Relaxed structures from a DFT study of Br on O's site in Nb2O5 (C2/c)

They can include metastable forms and reference structures, such as a clean host or a free molecule. Learned potentials proposed many of the starting structures, and made any amorphous part.

A periodic cell (BrNb20O49, charge +2, atomic moments summing to 0.8 μB), relaxed in r2SCAN with forces of up to 0.15 eV/Å left:
70
Lattice="6.3972 -7.3394 0.0298 -7.8231 -2.4465 5.3619 -4.9713 -7.3394 -5.4214" pbc="T T T"
Nb -0.717 -13.523 -4.053
Nb -3.585 -11.102 -4.077
Nb -3.53 -6.138 -4.091
O -5.306 -6.864 -4.048
O -1.756 -15.069 -3.415
O -1.734 -10.132 -3.412
O -4.241 -9.513 -2.955
O 2.206 -11.823 -2.948
O -0.756 -12.469 -2.574
O -7.166 -10.119 -2.587
O -0.731 -7.579 -2.501
O 3.226 -9.263 -2.051
O -3.218 -11.841 -2.041
O -3.263 -6.933 -2.031
Nb 2.221 -10.745 -1.478
O -6.063 -7.913 -1.485
Nb -4.186 -13.417 -1.393
Nb -1.424 -10.868 -1.442
O 0.357 -10.161 -1.429
Nb -7.849 -8.568 -1.399
Nb -4.246 -8.527 -1.437
Nb -1.438 -6.043 -1.361
O -5.965 -12.641 -1.315
O 0.351 -5.343 -1.284
Nb 2.062 -6.249 -1.214
O -2.416 -14.312 -0.711
O -8.814 -11.871 -0.706
O -2.447 -9.402 -0.704
O -2.571 -4.526 -0.74
O 3.959 -6.974 -0.648
Br -5.434 -5.45 -0.515
O -4.968 -10.039 -0.279
O -4.938 -14.928 -0.224
O 1.383 -7.743 -0.2
O 1.429 -2.752 -0.182
O -1.278 -11.974 0.115
O -1.454 -2.197 0.148
O -7.765 -14.392 0.21
O -7.805 -9.511 0.156
O -1.466 -7.029 0.18
O -3.853 -12.506 0.648
O -10.321 -10.128 0.647
O -4.006 -2.864 0.623
O -3.991 -7.717 0.69
O 2.428 -5.3 0.728
Nb -8.515 -11.027 1.327
Nb -4.926 -10.959 1.274
Nb -8.556 -6.131 1.318
O -0.399 -4.458 1.322
Nb -2.208 -3.77 1.317
O -6.703 -11.709 1.362
O -0.36 -9.354 1.369
Nb 1.425 -8.679 1.43
Nb -2.109 -8.559 1.356
O -6.764 -6.93 1.441
Nb -4.961 -6.473 1.799
O -3.135 -10.087 1.981
O -9.545 -7.666 1.971
O -3.224 -5.306 2.017
O -5.651 -9.403 2.461
O 0.706 -7.058 2.492
O -5.69 -4.667 2.504
O -8.521 -5.115 2.828
O -2.149 -7.568 2.893
O -4.667 -2.115 3.35
O -4.662 -7.022 3.598
Nb -5.663 -3.692 4.049
Nb -2.772 -10.923 4.067
O -1.007 -10.197 4.085
Nb -2.737 -6.044 4.131

A periodic cell (BrNb20O49, charge +5), relaxed in r2SCAN with forces of up to 0.39 eV/Å left:
70
Lattice="6.3972 -7.3394 0.0298 -7.8231 -2.4465 5.3619 -4.9713 -7.3394 -5.4214" pbc="T T T"
Nb -0.652 -13.468 -4.068
Nb -3.665 -11.125 -4.14
O -5.299 -6.959 -4.115
Nb -3.595 -6.11 -4.06
O -1.709 -15.085 -3.421
O -1.615 -10.15 -3.433
O -4.186 -9.547 -3.021
O 2.137 -11.904 -2.916
O -7.161 -10.127 -2.579
O -0.688 -12.596 -2.475
O -0.677 -7.598 -2.515
O 3.163 -9.232 -2.081
O -3.206 -6.973 -2.105
O -3.2 -11.864 -2.05
Nb -1.492 -10.889 -1.652
Nb 2.334 -10.789 -1.472
Nb -4.215 -8.511 -1.506
O -6.001 -7.787 -1.458
Nb -4.242 -13.43 -1.366
O -6.004 -12.652 -1.361
Nb -7.75 -8.508 -1.441
Nb -1.394 -6.087 -1.384
O 0.392 -5.382 -1.303
O 0.399 -10.517 -1.192
Nb 2.118 -6.257 -1.166
O -2.441 -14.332 -0.752
O -8.793 -11.859 -0.703
O -2.396 -9.434 -0.744
O 3.992 -7.011 -0.662
O -2.636 -4.603 -0.735
O -4.957 -10.031 -0.342
O 1.437 -7.847 -0.312
O -4.955 -14.945 -0.244
O 1.424 -2.799 -0.249
O -7.783 -9.484 0.13
O -1.563 -2.27 0.134
O -7.755 -14.385 0.222
O -1.278 -11.946 0.241
O -1.417 -7.033 0.163
O -3.912 -7.679 0.504
O -3.864 -12.51 0.597
O -10.341 -10.148 0.601
O 2.437 -5.34 0.724
O -4.077 -2.962 0.655
Br -5.972 -4.225 0.789
Nb -4.811 -10.899 1.226
O -6.793 -6.926 1.191
Nb -8.373 -10.982 1.277
Nb -2.085 -8.564 1.3
Nb -8.617 -6.225 1.294
O -0.439 -4.5 1.271
Nb -2.276 -3.855 1.371
O -6.609 -11.637 1.471
O -0.324 -9.186 1.452
Nb 1.485 -8.499 1.461
Nb -5.015 -6.859 1.798
O -9.57 -7.739 1.95
O -3.094 -10.142 1.956
O -3.317 -5.378 2.023
O -5.451 -8.953 2.311
O 0.726 -6.963 2.424
O -5.807 -4.873 2.453
O -2.271 -7.598 2.849
O -8.603 -5.227 2.824
O -4.673 -2.153 3.298
O -4.717 -6.951 3.693
O -0.985 -10.3 3.999
Nb -2.784 -11.002 4.069
Nb -2.787 -6.065 4.087
Nb -5.62 -3.574 4.24

A periodic cell (BrNb20O49, charge +4, atomic moments summing to 0.8 μB), relaxed in r2SCAN with forces of up to 0.28 eV/Å left:
70
Lattice="6.3972 -7.3394 0.0298 -7.8231 -2.4465 5.3619 -4.9713 -7.3394 -5.4214" pbc="T T T"
Nb -0.735 -13.526 -4.09
Nb -3.652 -11.129 -4.117
O -5.334 -6.884 -4.087
Nb -3.564 -6.16 -4.085
O -1.696 -10.113 -3.481
O -1.767 -15.075 -3.422
O 2.166 -11.887 -2.894
O -4.218 -9.533 -2.947
O -7.125 -10.076 -2.584
O -0.746 -12.502 -2.549
O -0.747 -7.595 -2.498
O -3.19 -11.835 -2.069
O 3.222 -9.302 -2.088
O -3.279 -6.948 -2.027
Nb -1.457 -10.73 -1.689
Nb 2.244 -10.749 -1.469
Nb -7.851 -8.524 -1.459
O -6.043 -7.778 -1.489
Nb -4.18 -13.405 -1.386
O 0.342 -10.201 -1.421
Nb -4.237 -8.54 -1.427
O -5.946 -12.619 -1.293
Nb -1.452 -6.075 -1.329
O 0.328 -5.368 -1.27
Nb 2.037 -6.293 -1.212
O -2.368 -14.277 -0.707
O -8.812 -11.849 -0.712
O -2.441 -9.429 -0.675
O -2.666 -4.596 -0.696
O 3.938 -6.99 -0.646
Br -5.753 -5.456 -0.498
O -4.998 -10.004 -0.278
O -4.892 -14.891 -0.184
O 1.365 -7.781 -0.195
O 1.41 -2.758 -0.205
O -0.897 -12.108 0.025
O -7.769 -9.431 0.148
O -1.508 -2.232 0.117
O -7.775 -14.38 0.229
O -1.454 -7.057 0.204
O -3.738 -12.446 0.61
O -10.32 -10.119 0.637
O -4.069 -2.919 0.633
O -4.004 -7.658 0.665
O 2.409 -5.305 0.734
Nb -8.457 -10.905 1.25
O -6.697 -11.709 1.334
Nb -4.916 -10.964 1.261
O -0.445 -4.484 1.294
Nb -2.242 -3.758 1.325
O -0.392 -9.375 1.405
Nb 1.381 -8.696 1.444
Nb -2.129 -8.551 1.383
Nb -8.576 -6.204 1.358
O -6.765 -6.947 1.501
Nb -4.955 -6.484 1.87
O -3.158 -10.08 2.005
O -9.562 -7.675 2.015
O -3.235 -5.299 2.052
O -5.663 -9.433 2.461
O 0.706 -7.067 2.513
O -5.68 -4.652 2.467
O -8.504 -5.098 2.802
O -2.165 -7.557 2.918
O -4.652 -2.107 3.367
O -4.675 -7.044 3.631
Nb -5.665 -3.705 4.044
Nb -2.765 -10.923 4.054
O -1.009 -10.2 4.106
Nb -2.717 -6.029 4.151

A periodic cell (BrNb20O49, charge +7), relaxed in r2SCAN with forces of up to 0.37 eV/Å left:
70
Lattice="6.3972 -7.3394 0.0298 -7.8231 -2.4465 5.3619 -4.9713 -7.3394 -5.4214" pbc="T T T"
Nb -3.714 -11.141 -4.202
Nb -0.594 -13.381 -4.118
O -5.286 -6.946 -4.093
Nb -3.598 -6.081 -3.994
O -1.612 -10.152 -3.487
O -1.65 -15.072 -3.432
O -4.186 -9.585 -3.057
O 2.142 -11.876 -2.905
O -7.186 -10.141 -2.58
O -0.688 -12.633 -2.457
O -0.653 -7.602 -2.48
O -3.222 -11.936 -2.118
O 3.136 -9.206 -2.079
O -3.183 -6.986 -2.077
Nb -1.527 -10.909 -1.758
Nb 2.31 -10.759 -1.45
Nb -4.19 -8.566 -1.533
Nb -4.26 -13.498 -1.401
O -6.006 -12.701 -1.421
Nb -7.706 -8.512 -1.393
O -5.954 -7.81 -1.436
Nb -1.394 -6.1 -1.336
O 0.388 -5.39 -1.293
O 0.363 -10.53 -1.213
Nb 2.115 -6.27 -1.149
O -2.392 -14.309 -0.758
O -2.378 -9.473 -0.782
O -8.792 -11.809 -0.71
O 3.987 -7.003 -0.652
O -2.676 -4.631 -0.715
O -4.936 -10.061 -0.351
O 1.421 -7.849 -0.272
O 1.415 -2.768 -0.28
O -4.91 -14.953 -0.211
O -1.61 -2.284 0.136
O -7.737 -14.336 0.196
O -7.735 -9.438 0.193
O -1.303 -7.142 0.184
O -1.371 -11.739 0.371
O -3.816 -7.778 0.515
O -3.854 -12.564 0.566
O -10.319 -10.119 0.666
O 2.43 -5.348 0.711
O -4.127 -2.968 0.667
Br 0.219 -11.312 0.911
O -6.678 -6.701 1.1
Nb -4.785 -10.969 1.196
O -0.487 -4.529 1.225
Nb -8.35 -10.954 1.304
O -0.211 -9.656 1.338
Nb -2.088 -8.583 1.285
Nb -8.612 -6.248 1.297
O -6.597 -11.645 1.449
Nb -2.302 -3.857 1.362
Nb 1.664 -8.466 1.496
Nb -4.953 -6.947 1.793
O -3.097 -10.146 1.947
O -9.517 -7.743 1.992
O -3.397 -5.408 2.003
O -5.443 -8.896 2.3
O 0.566 -7.174 2.428
O -5.938 -4.593 2.435
O -2.283 -7.629 2.81
O -8.629 -5.225 2.817
O -4.652 -2.111 3.341
O -4.746 -6.917 3.697
Nb -2.791 -11.008 4.077
O -1.023 -10.231 4.064
Nb -2.837 -5.994 4.052
Nb -5.648 -3.484 4.324

A periodic cell (BrNb20O49, charge +6, atomic moments summing to 0.9 μB), relaxed in r2SCAN with forces of up to 0.36 eV/Å left:
70
Lattice="6.3972 -7.3394 0.0298 -7.8231 -2.4465 5.3619 -4.9713 -7.3394 -5.4214" pbc="T T T"
Nb -3.697 -11.125 -4.169
Nb -0.644 -13.442 -4.074
O -5.302 -6.955 -4.11
Nb -3.609 -6.093 -4.033
O -1.611 -10.14 -3.467
O -1.707 -15.083 -3.423
O -4.181 -9.56 -3.03
O 2.132 -11.886 -2.915
O -7.175 -10.128 -2.578
O -0.687 -12.607 -2.457
O -0.67 -7.601 -2.501
O -3.205 -11.882 -2.076
O 3.16 -9.216 -2.086
O -3.199 -6.979 -2.099
Nb -1.51 -10.876 -1.72
Nb 2.335 -10.768 -1.469
Nb -4.21 -8.529 -1.511
O -5.984 -7.79 -1.463
Nb -4.245 -13.44 -1.365
O -6.003 -12.665 -1.366
Nb -7.737 -8.5 -1.438
Nb -1.399 -6.097 -1.363
O 0.386 -5.389 -1.302
O 0.388 -10.519 -1.192
Nb 2.118 -6.254 -1.151
O -2.417 -14.307 -0.753
O -8.792 -11.841 -0.708
O -2.377 -9.453 -0.744
O 3.991 -7.004 -0.656
O -2.663 -4.614 -0.726
O -4.949 -10.038 -0.345
O 1.435 -7.847 -0.3
O 1.415 -2.791 -0.269
O -4.932 -14.945 -0.231
O -7.768 -9.456 0.147
O -1.603 -2.278 0.134
O -7.756 -14.373 0.22
O -1.382 -7.07 0.179
O -1.285 -11.868 0.295
O -3.876 -7.714 0.504
O -3.851 -12.524 0.59
O -10.337 -10.132 0.621
O 2.43 -5.338 0.724
O -4.125 -2.975 0.664
Br -6.02 -4.178 0.769
Nb -4.791 -10.926 1.213
O -6.749 -6.864 1.157
Nb -8.352 -10.953 1.277
Nb -2.055 -8.586 1.306
Nb -8.609 -6.246 1.307
O -0.468 -4.508 1.25
O -0.293 -9.345 1.441
Nb -2.295 -3.858 1.372
O -6.599 -11.631 1.469
Nb 1.512 -8.474 1.478
Nb -4.98 -6.908 1.797
O -3.092 -10.142 1.955
O -9.557 -7.743 1.97
O -3.345 -5.392 2.018
O -5.435 -8.919 2.315
O 0.657 -7.009 2.422
O -5.848 -4.768 2.398
O -2.269 -7.609 2.841
O -8.609 -5.227 2.823
O -4.668 -2.127 3.317
O -4.732 -6.926 3.7
O -0.995 -10.291 4.022
Nb -2.786 -10.999 4.078
Nb -2.801 -6.05 4.08
Nb -5.619 -3.535 4.279

A periodic cell (BrNb20O49, charge +1), relaxed in r2SCAN with forces of up to 0.13 eV/Å left:
70
Lattice="6.3972 -7.3394 0.0298 -7.8231 -2.4465 5.3619 -4.9713 -7.3394 -5.4214" pbc="T T T"
O -5.292 -6.792 -4.159
Nb -3.53 -11.056 -4.126
Nb -0.7 -13.479 -4.042
O -1.709 -15.023 -3.412
O -1.783 -10.06 -3.381
O 2.177 -11.788 -2.973
O -4.374 -9.642 -2.91
O -0.661 -12.467 -2.514
O -7.102 -10.076 -2.527
O -0.698 -7.505 -2.489
O -3.187 -11.841 -2.058
O 3.168 -9.418 -1.887
Br -3.481 -6.894 -1.87
Nb -4.243 -13.357 -1.48
O -6.03 -12.639 -1.461
Nb -1.393 -10.952 -1.361
Nb -7.875 -8.505 -1.402
Nb 2.273 -6.124 -1.367
Nb 2.128 -11.037 -1.294
O 0.381 -10.211 -1.303
O -6.066 -7.899 -1.315
O 0.55 -5.216 -1.311
Nb -4.511 -9.062 -1.2
Nb -1.179 -5.954 -1.232
O -2.476 -14.294 -0.721
O -8.842 -11.84 -0.729
O -2.545 -9.487 -0.668
O 4.008 -6.965 -0.677
O -2.378 -4.481 -0.713
O -5.046 -14.919 -0.461
O 1.449 -7.612 -0.224
O -4.963 -5.177 -0.187
O 1.439 -2.685 -0.198
O -5.184 -10.39 -0.113
O -7.799 -14.358 0.139
O -7.86 -9.499 0.145
O -1.429 -11.953 0.161
O -1.377 -7.044 0.206
O -1.377 -2.142 0.217
O -10.362 -10.055 0.613
O -3.971 -12.652 0.671
O -4.021 -7.814 0.73
O 2.514 -5.237 0.7
O -3.921 -2.803 0.675
Nb -11.366 -8.454 1.077
Nb -8.588 -10.961 1.344
O -0.36 -9.319 1.315
Nb 1.417 -8.605 1.313
O -6.75 -6.901 1.307
Nb -8.526 -6.16 1.299
O -0.345 -4.465 1.271
O -6.837 -11.819 1.423
Nb -2.184 -8.644 1.357
Nb -4.961 -6.223 1.353
Nb -2.131 -3.707 1.352
Nb -5.025 -11.303 1.566
O -9.557 -7.679 1.94
O -3.174 -10.194 2.014
O -3.163 -5.255 1.964
O 0.75 -7.004 2.416
O -5.675 -9.535 2.462
O -5.697 -4.637 2.467
O -8.536 -5.172 2.845
O -2.145 -7.617 2.857
O -4.615 -6.963 3.348
O -4.662 -2.067 3.314
O -1.02 -10.213 4.037
Nb -2.832 -6.045 4.031
Nb -5.635 -3.64 3.977
Nb -2.763 -10.974 4.064

A periodic cell (BrNb20O49, atomic moments summing to 0.9 μB), relaxed in r2SCAN with forces of up to 0.17 eV/Å left:
70
Lattice="6.3972 -7.3394 0.0298 -7.8231 -2.4465 5.3619 -4.9713 -7.3394 -5.4214" pbc="T T T"
O -5.297 -6.787 -4.166
Nb -3.53 -11.043 -4.108
Nb -0.697 -13.481 -4.048
O -1.708 -15.025 -3.416
O -1.806 -10.076 -3.369
O 2.183 -11.803 -2.989
O -4.39 -9.653 -2.896
O -0.661 -12.468 -2.511
O -7.116 -10.076 -2.533
O -0.692 -7.488 -2.491
O -3.199 -11.844 -2.045
Br -3.488 -6.91 -1.876
O 3.197 -9.415 -1.846
Nb -4.25 -13.358 -1.473
O -6.038 -12.639 -1.46
Nb -1.385 -10.943 -1.38
Nb -7.873 -8.5 -1.406
Nb 2.26 -6.114 -1.354
Nb 2.128 -11.017 -1.306
O 0.378 -10.19 -1.286
O -6.066 -7.909 -1.287
O 0.542 -5.21 -1.311
Nb -4.514 -9.084 -1.167
Nb -1.189 -5.965 -1.241
O -2.478 -14.287 -0.728
O -8.848 -11.842 -0.729
O -2.541 -9.488 -0.664
O 4.011 -6.955 -0.671
O -2.379 -4.481 -0.715
O -5.055 -14.93 -0.483
O 1.45 -7.612 -0.216
O -4.967 -5.174 -0.199
O 1.436 -2.686 -0.196
O -5.203 -10.404 -0.107
O -7.806 -14.35 0.145
O -7.874 -9.486 0.142
O -1.434 -11.95 0.153
O -1.385 -7.046 0.205
O -1.368 -2.138 0.223
O -10.384 -10.053 0.608
O -3.975 -12.661 0.667
O -4.021 -7.811 0.737
O 2.507 -5.24 0.702
O -3.925 -2.805 0.681
Nb -11.36 -8.427 1.08
Nb -8.595 -10.954 1.332
O -0.364 -9.316 1.318
Nb 1.413 -8.607 1.322
O -6.753 -6.893 1.305
Nb -4.963 -6.206 1.344
Nb -8.523 -6.142 1.289
O -0.351 -4.467 1.28
Nb -2.13 -3.711 1.346
O -6.87 -11.817 1.428
Nb -2.193 -8.646 1.362
Nb -5.043 -11.327 1.593
O -9.556 -7.672 1.932
O -3.168 -10.189 2.019
O -3.161 -5.259 1.964
O 0.751 -7.001 2.413
O -5.674 -9.545 2.486
O -5.69 -4.631 2.466
O -8.527 -5.165 2.844
O -2.146 -7.615 2.865
O -4.617 -6.964 3.349
O -4.669 -2.068 3.317
O -1.022 -10.209 4.022
Nb -2.838 -6.045 4.031
Nb -5.646 -3.634 3.988
Nb -2.772 -10.971 4.066

A periodic cell (BrNb20O49, charge +3), relaxed in r2SCAN with forces of up to 0.18 eV/Å left:
70
Lattice="6.3972 -7.3394 0.0298 -7.8231 -2.4465 5.3619 -4.9713 -7.3394 -5.4214" pbc="T T T"
Nb -3.51 -11.043 -4.147
O -5.276 -6.77 -4.096
Nb -0.691 -13.492 -4.028
O -1.701 -15.046 -3.419
O -1.758 -10.095 -3.404
O 2.203 -11.762 -2.974
O -4.302 -9.5 -2.987
O -0.708 -12.487 -2.488
O -7.092 -10.079 -2.515
O -0.964 -7.523 -2.439
O -3.243 -11.791 -2.052
O 3.182 -9.362 -1.916
Br -3.691 -6.684 -1.605
Nb -4.214 -13.368 -1.492
O -6.019 -12.662 -1.437
Nb -1.401 -10.964 -1.372
Nb -7.859 -8.51 -1.384
Nb 2.218 -10.916 -1.338
O -6.046 -7.932 -1.297
Nb 2.25 -6.232 -1.293
O 0.571 -5.221 -1.31
O 0.405 -10.323 -1.212
Nb -4.498 -9.119 -1.231
Nb -1.152 -5.929 -1.228
O -2.486 -14.293 -0.72
O -8.841 -11.834 -0.717
O -2.548 -9.419 -0.714
O 4.031 -6.947 -0.672
O -2.353 -4.446 -0.729
O -4.7 -5.616 -0.584
O -5.068 -14.947 -0.487
O 1.451 -2.711 -0.255
O -5.247 -10.47 -0.228
O 1.435 -7.681 -0.236
O -7.798 -14.352 0.162
O -1.497 -11.923 0.169
O -7.879 -9.484 0.177
O -1.394 -7.011 0.227
O -1.405 -2.126 0.209
O -10.399 -10.044 0.639
O -3.989 -12.654 0.697
O 2.507 -5.245 0.7
O -3.958 -2.882 0.668
O -4.055 -7.866 0.76
Nb -11.359 -8.413 1.066
O -6.72 -6.807 1.24
Nb -8.623 -10.956 1.346
O -0.352 -9.321 1.333
Nb -2.162 -8.617 1.349
Nb -8.553 -6.141 1.304
O -0.33 -4.436 1.29
Nb 1.423 -8.65 1.361
Nb -2.113 -3.697 1.358
O -6.846 -11.73 1.532
Nb -5.011 -11.217 1.504
Nb -4.924 -6.324 1.537
O -3.166 -5.265 1.94
O -3.177 -10.183 1.99
O -9.565 -7.683 1.975
O -5.659 -4.561 2.343
O -5.672 -9.484 2.443
O 0.764 -7.006 2.401
O -2.172 -7.616 2.866
O -8.529 -5.169 2.853
O -4.649 -2.075 3.322
O -4.649 -6.97 3.352
Nb -5.621 -3.675 3.946
O -0.989 -10.205 4.034
Nb -2.72 -10.954 4.057
Nb -2.796 -6.045 4.058

A periodic cell (BrNb20O49, charge +2, atomic moments summing to 0.8 μB), relaxed in r2SCAN with forces of up to 0.25 eV/Å left:
70
Lattice="6.3972 -7.3394 0.0298 -7.8231 -2.4465 5.3619 -4.9713 -7.3394 -5.4214" pbc="T T T"
Nb -3.526 -11.046 -4.132
O -5.286 -6.781 -4.138
Nb -0.698 -13.479 -4.037
O -1.705 -15.028 -3.409
O -1.779 -10.064 -3.389
O 2.181 -11.838 -2.938
O -4.347 -9.586 -2.918
O -0.677 -12.465 -2.502
O -7.092 -10.067 -2.51
O -0.835 -7.505 -2.47
O -3.207 -11.818 -2.054
O 3.168 -9.422 -1.893
Br -3.518 -6.853 -1.825
Nb -4.245 -13.35 -1.488
O -6.036 -12.643 -1.46
Nb -1.401 -10.955 -1.369
Nb -7.872 -8.497 -1.397
Nb 2.286 -6.138 -1.353
Nb 2.14 -11.011 -1.28
O 0.384 -10.231 -1.283
O -6.058 -7.884 -1.298
O 0.57 -5.207 -1.294
Nb -4.536 -9.094 -1.179
Nb -1.153 -5.923 -1.212
O -2.481 -14.286 -0.722
O -8.846 -11.833 -0.715
O -2.559 -9.451 -0.694
O 4.016 -6.963 -0.672
O -2.367 -4.472 -0.708
O -5.058 -14.928 -0.492
O -4.903 -5.294 -0.275
O 1.453 -7.625 -0.226
O 1.439 -2.687 -0.214
O -5.227 -10.434 -0.141
O -7.8 -14.354 0.146
O -1.46 -11.931 0.169
O -7.871 -9.487 0.16
O -1.385 -7.026 0.215
O -1.392 -2.138 0.222
O -10.38 -10.053 0.617
O -3.995 -12.66 0.68
O -4.038 -7.839 0.734
O 2.513 -5.232 0.705
O -3.939 -2.835 0.672
Nb -11.362 -8.438 1.049
Nb -8.595 -10.964 1.331
O -0.359 -9.317 1.315
Nb 1.416 -8.603 1.323
O -6.752 -6.888 1.308
Nb -8.537 -6.155 1.297
O -0.343 -4.449 1.288
Nb -2.176 -8.637 1.358
Nb -4.958 -6.252 1.375
Nb -2.13 -3.703 1.37
O -6.846 -11.802 1.471
Nb -5.021 -11.285 1.567
O -9.566 -7.677 1.944
O -3.184 -10.19 2.007
O -3.165 -5.256 1.963
O 0.754 -6.997 2.407
O -5.684 -4.62 2.423
O -5.689 -9.526 2.462
O -8.541 -5.173 2.846
O -2.15 -7.618 2.859
O -4.616 -6.964 3.344
O -4.658 -2.067 3.32
O -1.014 -10.213 4.035
Nb -2.831 -6.046 4.036
Nb -5.634 -3.648 3.961
Nb -2.753 -10.977 4.065

A periodic cell (BrNb20O49, charge +5), relaxed in r2SCAN with forces of up to 0.35 eV/Å left:
70
Lattice="6.3972 -7.3394 0.0298 -7.8231 -2.4465 5.3619 -4.9713 -7.3394 -5.4214" pbc="T T T"
Nb -0.805 -13.473 -4.165
Nb -3.504 -10.973 -4.113
O -5.243 -6.776 -3.856
O -1.683 -15.05 -3.425
O -1.72 -10.129 -3.416
O -4.189 -9.377 -2.96
O 2.218 -12.126 -2.658
O -0.837 -12.471 -2.613
O -7.027 -10.041 -2.516
O -1.03 -7.56 -2.5
O -3.239 -11.767 -2.019
O 3.196 -9.421 -2.007
Br -5.052 -6.291 -1.852
Nb -4.198 -13.315 -1.431
O -5.994 -12.656 -1.395
Nb -1.353 -10.978 -1.394
O 0.45 -10.318 -1.356
Nb -7.905 -8.583 -1.396
Nb 2.231 -6.209 -1.367
Nb -1.213 -5.968 -1.314
O 0.496 -5.283 -1.286
Nb -4.305 -9.042 -1.173
O -6.001 -7.91 -1.209
Nb 2.274 -10.805 -1.094
O -2.446 -14.314 -0.724
O -8.836 -11.864 -0.704
O -2.426 -9.433 -0.709
O 4.006 -6.983 -0.714
O -2.387 -4.531 -0.674
O -5.021 -14.964 -0.432
O -5.156 -10.409 -0.312
O 1.465 -7.695 -0.26
O 1.422 -2.729 -0.263
O -4.889 -5.307 -0.235
O -7.72 -14.418 0.142
O -1.405 -11.983 0.138
O -1.425 -7.047 0.149
O -7.851 -9.497 0.179
O -1.409 -2.173 0.159
O -10.359 -10.106 0.581
O -3.965 -7.765 0.574
O -3.965 -12.664 0.676
O 2.477 -5.231 0.665
O -3.939 -2.847 0.715
Nb -11.219 -8.487 1.063
Nb -8.548 -11.025 1.326
O -0.323 -9.337 1.332
Nb -2.096 -8.589 1.338
O -6.695 -6.893 1.325
Nb -8.468 -6.148 1.266
Nb -4.949 -11.181 1.444
Nb 1.401 -8.516 1.397
O -0.284 -4.433 1.387
Nb -2.05 -3.724 1.392
O -6.772 -11.76 1.46
Nb -4.888 -6.303 1.526
O -3.175 -10.15 1.95
O -9.583 -7.701 1.963
O -3.132 -5.248 2.002
O -5.689 -9.481 2.385
O 0.757 -6.979 2.43
O -5.657 -4.601 2.377
O -2.133 -7.59 2.849
O -8.505 -5.166 2.809
O -4.639 -2.08 3.331
O -4.613 -7.003 3.371
Nb -2.705 -10.98 4.019
Nb -5.628 -3.696 3.957
O -0.993 -10.202 4.076
Nb -2.772 -6.054 4.063

A periodic cell (BrNb20O49, charge +4, atomic moments summing to 0.9 μB), relaxed in r2SCAN with forces of up to 0.25 eV/Å left:
70
Lattice="6.3972 -7.3394 0.0298 -7.8231 -2.4465 5.3619 -4.9713 -7.3394 -5.4214" pbc="T T T"
O 1.11 -14.13 -4.242
Nb -0.756 -13.488 -4.179
Nb -3.495 -11.012 -4.108
O -1.667 -15.03 -3.413
O -1.726 -10.127 -3.415
O -4.2 -9.405 -2.941
O -0.767 -12.451 -2.63
O 2.188 -12.262 -2.622
O -7.053 -10.041 -2.524
O -1.037 -7.565 -2.489
O -3.213 -11.765 -2.017
O 3.201 -9.46 -2.005
Br -5.105 -6.557 -1.845
Nb -4.202 -13.312 -1.441
O -5.988 -12.642 -1.401
Nb -1.319 -11.019 -1.395
O 0.45 -10.257 -1.384
Nb -7.96 -8.608 -1.387
Nb 2.24 -6.143 -1.391
Nb -1.216 -5.967 -1.314
O 0.484 -5.258 -1.293
Nb -4.227 -9.07 -1.158
Nb 2.227 -10.897 -1.138
O -6.015 -8.031 -1.123
O -2.427 -14.306 -0.726
O -8.835 -11.824 -0.689
O -2.376 -9.451 -0.69
O 3.977 -6.98 -0.728
O -2.384 -4.539 -0.673
O -4.983 -14.938 -0.43
O -5.118 -10.418 -0.29
O 1.446 -7.637 -0.264
O 1.41 -2.708 -0.224
O -4.93 -5.098 -0.04
O -7.773 -14.343 0.144
O -1.381 -11.997 0.142
O -7.869 -9.489 0.202
O -1.424 -7.043 0.155
O -1.38 -2.17 0.159
O -10.373 -10.097 0.605
O -3.934 -7.761 0.604
O -3.953 -12.664 0.678
O 2.481 -5.229 0.653
O -3.897 -2.786 0.666
Nb -11.277 -8.491 1.064
Nb -8.552 -11.033 1.338
O -0.303 -9.315 1.325
Nb 1.427 -8.512 1.346
O -6.698 -6.904 1.33
Nb -8.477 -6.175 1.282
Nb -2.084 -8.576 1.366
O -0.291 -4.429 1.389
Nb -2.062 -3.71 1.379
O -6.771 -11.758 1.458
Nb -4.942 -11.187 1.466
Nb -4.896 -6.26 1.468
O -3.171 -10.144 1.954
O -9.586 -7.698 1.98
O -3.122 -5.231 2.014
O -5.681 -9.478 2.391
O 0.785 -6.972 2.431
O -5.676 -4.638 2.469
O -8.503 -5.166 2.808
O -2.111 -7.581 2.874
O -4.658 -2.075 3.328
O -4.598 -6.972 3.376
Nb -2.734 -10.984 4.017
O -1.02 -10.192 4.002
Nb -5.664 -3.677 3.994
Nb -2.79 -6.012 4.053
